Formula, Symmetry, Functional, Remark, V/N [Å^3/atom], experiment
TiTaNbC3, I4mm, PBE, -, 10.9, -
GaMgNi2, "Fm-3m, cubic", r²SCAN, -, 12.5, -
Ge7Si3, "Imm2, orthorhombic", PET-OMat-S (machine-learned potential), -, 22.7, -
Li6VBr8, Fm-3m, LDA, -, 19.8, -
YScF6, C2, PBEsol, -, 18.4, -
rock-salt BrRb, "Fm-3m, cubic", SevenNet-l3i5 (machine-learned potential), -, 43.7, volume = 40.65 Å³/atom (diffraction)
GeO12Si4Sn, "C222, orthorhombic", rigid-ion Morse (force field), -, 15.8, -
MnO6Sr2Ti, "P4/mmm, tetragonal", LDA, not the ground state, 11.0, -